Simulation summary

Cs2CaGeTe2Se2 (Fmm2) was studied in HSE06+D3, where its calculated lowest direct bandgap equals 2.06 eV, its calculated fundamental gap including spin–orbit effects equals 1.87 eV, its D_calc equals 4.79 g/cm3 and its energy relative to competing phases equals 90 meV/atom.

Ge3Te2Se (P-3m1) was studied in HSE06 hybrid DFT, where its calculated lowest direct bandgap equals 0.42 eV and its calculated fundamental gap including spin–orbit effects equals 0.27 eV.

Within HSE06 hybrid DFT, H6Si2C2O3 (P321) is found to have a calculated lowest direct bandgap of 6.70 eV.

Ba2WRe2O12 (P21) was studied in r2SCAN meta-GGA, where its calculated lowest direct bandgap equals 3.46 eV.

Experimentally, Ac2O3 (hexagonal, P-3m1) has a density of 9.19 g/cm³ (293 K). Within HSE06 hybrid DFT, Ac2O3 (R-3c) is found to have a calculated lowest direct bandgap of 4.61 eV, a calculated fundamental gap including spin–orbit effects of 4.16 eV, a D_calc of 8.54 g/cm3 and an energy relative to competing phases of 51 meV/atom.

Within HSE06 hybrid DFT, Sr5CuIr4O18 (P1) is found to have a calculated lowest direct bandgap of 2.00 eV.

AcVO4 (I41/amd) was studied in HSE06 hybrid DFT, where its calculated lowest direct bandgap equals 4.74 eV and its calculated fundamental gap including spin–orbit effects equals 4.65 eV.

B13C4N13 (Cc) was studied in HSE06 hybrid DFT, where its calculated lowest direct bandgap equals 1.82 eV.

Within r2SCAN+U, Fe12Sb2O21 (P2/c) is found to have a calculated lowest direct bandgap of 2.20 eV and a calculated fundamental gap including spin–orbit effects of 2.15 eV.

When SiC (P63mc) is measured, the density is 3.2 g/cm³ (2H wurtzite, single crystal, X-ray density, X-ray diffraction). When SiC (cubic, F-43m) is measured, the smallest direct gap is 6.0 eV (300 K). Within HSE06+D3, wurtzite SiC is found to have a calculated lowest direct bandgap of 5.11 eV, a D_calc of 3.31 g/cm3 and an energy relative to competing phases of -350 meV/atom.

Within HSE06 hybrid DFT, Sr24As28Te27 (Pm) is found to have a calculated lowest direct bandgap of 0.94 eV.

SiSbAs (Pbam) was studied in HSE06 hybrid DFT, where its calculated lowest direct bandgap equals 1.50 eV and its calculated fundamental gap including spin–orbit effects equals 1.34 eV.

Rb3PO4 (Pmmn) was studied in HSE06 hybrid DFT, where its calculated lowest direct bandgap equals 5.55 eV and its calculated fundamental gap including spin–orbit effects equals 5.55 eV.

Within HSE06 hybrid DFT, DyYF6 (P321) (remark: 4f levels left out) is found to have a calculated lowest direct bandgap of 10.08 eV.

As measured, TeO2 (alpha-TeO2 (paratellurite), P41212) has a smallest direct gap of 3.79 eV (powder, diffuse reflectance spectroscopy). Within HSE06 hybrid DFT, TeO2 (P21/c) is found to have a calculated lowest direct bandgap of 3.93 eV.

Within r2SCAN+U, Rb2CoSi3O9 (P-1) is found to have a calculated lowest direct bandgap of 1.65 eV.

K6Tl3Hg10VS20 (C2) was studied in HSE06 hybrid DFT, where its calculated lowest direct bandgap equals 1.82 eV.

SnGe2O6 (C2/c) was studied in r2SCANh, where its calculated lowest direct bandgap equals 4.21 eV, its calculated fundamental gap including spin–orbit effects equals 4.11 eV, its D_calc equals 5.03 g/cm3 and its energy relative to competing phases equals 77 meV/atom.

K2PbOTe (P-1) was studied in HSE06 hybrid DFT, where its calculated lowest direct bandgap equals 2.53 eV and its calculated fundamental gap including spin–orbit effects equals 2.42 eV.

Ga3SiCN3 (Pm) was studied in HSE06 hybrid DFT, where its calculated lowest direct bandgap equals 3.85 eV and its calculated fundamental gap including spin–orbit effects equals 3.84 eV.

Within r2SCAN meta-GGA, PbZn2O4 (R-3) is found to have a calculated lowest direct bandgap of 0.64 eV.

LuScAl2O6 (Pmn21) was studied in HSE06 hybrid DFT, where its calculated lowest direct bandgap equals 6.97 eV, its D_calc equals 6.40 g/cm3 and its energy relative to competing phases equals 38 meV/atom.

Mg4ZnO5 (P-1) was studied in HSE06 hybrid DFT, where its calculated lowest direct bandgap equals 5.70 eV.

Cu2SiSeS2 (Cmc21) was studied in HSE06+D3, where its calculated lowest direct bandgap equals 2.58 eV, its calculated fundamental gap including spin–orbit effects equals 2.30 eV, its D_calc equals 4.57 g/cm3 and its energy relative to competing phases equals 11 meV/atom.

Cu3Mg2SbO6 (C2/m) was studied in HSE06 hybrid DFT, where its calculated lowest direct bandgap equals 2.50 eV and its calculated fundamental gap including spin–orbit effects equals 2.50 eV.

Within HSE06 hybrid DFT, InSnS2Cl (Pnma) is found to have a calculated lowest direct bandgap of 2.72 eV and a calculated fundamental gap including spin–orbit effects of 2.47 eV.

Lu3BiS6 (C2/m) was studied in HSE06 hybrid DFT, where its calculated lowest direct bandgap equals 2.54 eV.

AlS (P-62c) was studied in HSE06 hybrid DFT, where its calculated lowest direct bandgap equals 2.38 eV.

Within r2SCAN+rVV10, Y2Mg2Si2Te (R3m) is found to have a calculated lowest direct bandgap of 0.98 eV.

Within HSE06 hybrid DFT, InGa2AlO6 (P21/m) is found to have a calculated lowest direct bandgap of 4.14 eV.

ZnBeSe2 (Pm) was studied in HSE06 hybrid DFT, where its calculated lowest direct bandgap equals 3.15 eV and its calculated fundamental gap including spin–orbit effects equals 3.08 eV.

Within HSE06 hybrid DFT, GdIn10GaGe6Te36 (P1) is found to have a calculated lowest direct bandgap of 1.28 eV.